DFT results

1. rhombohedral Pb3P2O8, (11-20) biaxial strain, ε_∥ = +3%, ε_⊥ = 0: LDA (remark: doubtful) hole effective mass (harmonic mean over directions) 1.648 m_0
2. tetragonal CsSnClIBr (P4/mmm), uniaxial [100] strain of +2.4%: PBE0@PBE calculated direct band gap 1.445 eV
3. Li2Se (Fm-3m), at 4 GPa: GGA-PBEsol unit-cell parameter a 5.767 Å, D_calc 3.216 g cm⁻³, mean nearest-neighbour (NN) spacing 2.497 Å, ⟨d⟩ from the Se site to its 8 NNs 2.497 Å; vs expt.: Li2Se (antifluorite, Fm-3m) at ambient pressure: a = 6.002 Å; Li2Se (fluorite, Fm-3m) at ambient pressure: density = 2.83 g/cm³ (X-ray)
4. trigonal HfTiTaN3 (P-3m1), -1.5% isotropic strain within the (0001) plane: CHGNet 0.3.0 (machine-learned potential) strain energy per atom 2.977 meV/atom, average in-plane stress (σ_xx + σ_yy)/2 (tensile > 0) -2.895 GPa
5. Cd2Zn2S3Te (P3m1): HSE calculated direct band gap 0.362 eV
6. Sn3S2Se4 (P3m1), -0.75% uniaxial strain along [1-100]: r2SCAN+D3(BJ) volume per atom 25.1 A^3/atom
7. cubic WO3 (tungsten(VI) oxide) (Pm-3m), uniaxial [110] strain of -3%: GGA-PBEsol D_calc 7.079 g cm⁻³, mean nearest-neighbour (NN) spacing 1.894 Å, minimum first-shell distance around O 1.892 Å, maximum distance from O to its first-shell neighbors 1.902 Å, mean lateral strain ε_lat 1.039 %; vs expt.: unstrained WO3 (P21/c): density = 7.16 g/cm³
8. cubic perovskite lead metagermanate, uniaxial [001] strain of -2%: SevenNet-0+D3(BJ) (machine-learned potential) volume per atom 11.5 A^3/atom; vs expt.: unstrained PbGeO3 (R-3): volume = 17.08 Å³/atom (293 K, diffraction)
9. trigonal ordered Si0.5Ge2.5C (P3m1): r2SCAN+rVV10 formation energy from the elements 1.01 eV per atom
10. orthorhombic P (phosphorus) (Cmce), at 0.5 GPa: LDA calculated E_g 0.00 eV; vs expt.: P (black phosphorus, Cmce) at ambient pressure: band gap = 0.3 eV (direct)
11. rhombohedral ordered HgSe0.2Te0.8 (R3m): r²SCAN D_calc 7.690 g cm⁻³, mean nearest-neighbour (NN) spacing 2.797 Å, unit-cell parameter a 4.602 Å, length of lattice vector c 56.23 Å, ⟨d⟩ from the Hg site to its 4 NNs 2.817 Å
12. trigonal CdMn3Te4 (P-3m1), at 1.5 GPa: MS2 maximum spin magnetic moment on a single atom 4.214 Bohr magnetons